DFT results

Task: estimate the HSE result for Mg3ZnSi2O8 (space group Cm) (+2% uniaxial strain along [001]).
Answer: maximum distance from Si to its first-shell neighbors 1.869 angstrom and mean ε$_{trans}$ -0.485 %

Q: What does PET-MAD-S 1.6 (machine-learned potential) give for TiNbMoCu (space group No. 216) (remark: without LO-TO splitting)?
A: The ω$_{max}$(Γ) is 237 cm-1.

Q: What does GGA-PBEsol give for MgZn3S3Se (space group R3m)?
A: The theoretical bandgap is 1.62 eV.

Q: What does B1WC give for Ga$_2$AsSb (space group No. 115) ((001) biaxial strain, ε$_∥$ = +2.25%, ε$_⊥$ = 0)?
A: The theoretical bandgap is 0.41 eV.
Experimentally, unstrained GaAs0.5Sb0.5 (alloy, F-43m) has a band gap of 0.81 eV.

Q: What does HISS+SOC give for AuIn3P2Te2 (space group P-4m2)?
A: The theoretical bandgap is 0.40 eV.

Q: What does DD-r²SCANH give for CsLiHgS2 (space group I-4m2)?
A: The theoretical E$_g$^dir is 2.697 eV.

Q: What does HSE give for Cu$_2$HgSiS$_2$Se$_2$ (space group No. 42)?
A: The theoretical bandgap is 1.35 eV.

Task: estimate the M06-2X result for Ga$_2$Al$_4$P$_3$Sb$_3$ (space group No. 115).
Answer: theoretical E$_g$^dir 3.296 eV

Q: What does rVV10 give for MoSTe (space group No. 8)?
A: The volume is 22.8 A^3/atom.

Q: What does BEEF-vdW give for Mo3Al2Cu3 (space group P-4m2)?
A: The volume is 14.4 A^3/atom.

Task: estimate the mBEEF result for CoPt$_8$ (space group No. 139).
Answer: magnetic moment 0.38 μB per atom

Task: estimate the r²SCAN result for Ga$_3$AlB$_3$N$_7$ (space group No. 160) (P = 4 GPa).
Answer: volume strain ε$_V$ -1.610 %

Task: estimate the HSE result for MgScHf (space group No. 156) (remark: without LO-TO splitting).
Answer: ω$_{max}$(Γ) 233 cm-1

Q: What does BEEF-vdW give for CaRhSn$_3$ (space group No. 107)?
A: The mean density of states in a window of roughly ±0.2 eV centred on E$_F$ is 0.414 states/eV per atom.

Task: estimate the DD-PBE0 result for M'-type YTaO$_4$.
Answer: theoretical bandgap 6.26 eV
Measurements on it find an optical gap of 5.1 eV (at an unstated temperature, from absorption and luminescence, on a powder).

Task: estimate the GGA-PBEsol result for MoSi (space group No. 198) (fixed VSi cell).
Answer: lowest optical phonon frequency at Γ (imaginary shown as negative) 152.9 cm-1

Q: What does PET-MAD-S 1.6 (machine-learned potential) give for FrScS2 (space group P63/mmc)?
A: The lowest optical phonon frequency at Γ (imaginary shown as negative) is 29.54 cm-1.

Q: What does DFT-LDA give for Sc$_2$AlGaW$_2$O$_{12}$ (space group No. 147)?
A: The theoretical E$_g$^dir is 2.573 eV.

Q: What does PET-OMAD-S (machine-learned potential) give for MgTiCu4 (space group Cmmm)?
A: The heat of formation is -0.09 eV per atom.

Task: estimate the HSE06+BSE result for MnAlF$_5$ (space group No. 71) (biaxial ε$_∥$ = +0.8%, (100) plane).
Answer: E$_B$ of the lowest-lying direct exciton 2.345 eV and index of refraction n at a wavelength of 589 nm accounting for electron-hole attraction 1.404

Task: estimate the LAK result for Mg2AuN (space group R3m).
Answer: mean density of states in a window of roughly ±0.2 eV centred on E$_F$ 0.134 states/eV per atom

Task: estimate the PBEsol+DMFT result for infinite-layer CaCuO$_2$ ([110] axis strained by +1.5%, remaining dimensions unchanged).
Answer: max. long-lived d moment (PM state) 0.242 Bohr magnetons, max. instantaneous d moment 0.793 Bohr magnetons and quasiparticle mass enhancement factor m*/m$_b$ 2.089

Task: estimate the PBE0 result for Na$_4$Se$_3$S (space group No. 156).
Answer: theoretical E$_g$^dir 2.330 eV

Q: What does HSE give for Sr$_2$IrRhN$_2$ (space group No. 47)?
A: The volume is 18.5 A^3/atom.

Task: estimate the PET-MAD-S 1.6 (machine-learned potential) result for InGaBSb3 (space group Cc).
Answer: bulk modulus B$_0$ 58 GPa

Q: What does GGA-PBEsol give for MgLuNi$_2$P$_2$ (space group No. 164)?
A: The heat of formation is -0.93 eV per atom.

Task: estimate the HISS result for YLuV2O8 (space group I-4m2).
Answer: m$_e$* 1.07 m0

Task: estimate the r²SCAN+D3(BJ) result for BiIn$_2$SbTe$_6$ (space group No. 6).
Answer: theoretical E$_g$^dir 0.449 eV

Task: estimate the LDA (VWN) result for TiPtCu (space group No. 129) (fixed TiPtAu cell).
Answer: mean density of states in a window of roughly ±0.2 eV centred on E$_F$ 0.458 states/eV per atom

Q: What does DD-r²SCANH give for KHI$_2$ (space group No. 140)?
A: The theoretical E$_g$^dir is 6.047 eV.

Q: What does HSE give for Cu$_2$CdHfSe$_2$Te$_2$ (space group No. 42) (biaxial ε$_∥$ = +0.5%, (001) plane)?
A: The theoretical bandgap is 1.59 eV.

Task: estimate the r²SCAN result for Cs$_3$K$_2$AgSb$_2$ (space group No. 166) (remark: without LO-TO splitting).
Answer: ω$_{max}$(Γ) 178 cm-1